According to PBE, Co3O4 in Fd-3m (at 1.5 GPa) has a cell length a of 8.075 Å, a theoretical density of 6.075 g/cm^3, an average nearest-neighbour interatomic distance of 1.923 Å, a d_min(Co–first shell) of 1.923 Å, a distance from cobalt to the furthest atom in its first coordination sphere of 1.924 Å and a relative volume change of -0.704 %. As measured, Co3O4 (cubic, Fd-3m) at ambient pressure has a density of 6.11 g/cm³ (298 K). As measured, Co3O4 (spinel, Fd-3m) at ambient pressure has a = 8.083 Å.

According to PBEsol, NaTaN2 in R-3m (+3% biaxial strain in the (0001) plane) has a cell length a of 3.205 Å, a unit-cell edge length c of 16.73 Å, a theoretical density of 7.769 g/cm^3, an average nearest-neighbour interatomic distance of 2.231 Å, a d_min(Ta–first shell) of 2.130 Å and a distance from tantalum to the furthest atom in its first coordination sphere of 2.130 Å. As measured, unstrained NaTaN2 (R-3m) has a = 3.13, c = 17.013 Å (293 K, powder X-ray diffraction).

According to PBE, NaCrSe2 in C2/m (at 3 GPa) (remark: not the ground state) has a cell length a of 6.343 Å, a b-axis lattice constant of 3.716 Å, a unit-cell edge length c of 7.086 Å, a theoretical density of 4.867 g/cm^3, an average nearest-neighbour interatomic distance of 2.633 Å and a d_min(Na–first shell) of 2.913 Å.

According to PBE+U, the potassium lutetium iron oxide KLuFe6O8 in #148 has a cell length a of 8.246 Å and a unit-cell edge length c of 10.07 Å.

According to PBEsol, intermetallic WMo7Ir5Pt3 in #6 (+1% [001] uniaxial strain) has a cell length a of 6.545 Å, a b-axis lattice constant of 2.731 Å, a unit-cell edge length c of 13.26 Å, a theoretical density of 16.90 g/cm^3, an average nearest-neighbour interatomic distance of 2.696 Å and a d_min(Mo–first shell) of 2.658 Å.

According to PBE, the strontium zirconium titanium oxide Sr2ZrTiO6 in #123 has a cell length a of 5.725 Å, a unit-cell edge length c of 4.085 Å, a theoretical density of 5.089 g/cm^3, an average nearest-neighbour interatomic distance of 2.166 Å, a d_min(Zr–first shell) of 2.042 Å and a distance from zirconium to the furthest atom in its first coordination sphere of 2.087 Å.

At the PBEsol level, As1 Ga3 In1 P3 in #8 shows a cell length a of 13.14 Å, a b-axis lattice constant of 3.958 Å, a unit-cell edge length c of 6.866 Å, a theoretical density of 4.642 g/cm^3, an average nearest-neighbour interatomic distance of 2.386 Å and a cell angle beta (conventional cell) of 99.82 deg.

According to PBE, Bi1 Cs2 O4 Sb1 in #5 has a cell length a of 8.377 Å, a b-axis lattice constant of 9.956 Å, a unit-cell edge length c of 5.891 Å, a theoretical density of 5.339 g/cm^3, an average nearest-neighbour interatomic distance of 2.288 Å and a cell angle beta (conventional cell) of 123.2 deg.